At the HSE level, delafossite CuTaN2 in R-3m shows an average volume per atom of 12.4 A^3/atom. When it is measured, the volume is 12.38 Å³/atom (293 K, diffraction).

According to r²SCAN, MgNa₆F₈ in Fm3̄m has a ρ_calc of 2.73 g/cm3, a decomposition energy (negative if stable) of 9 meV per atom and an atomization energy per atom of 4.14 eV per atom.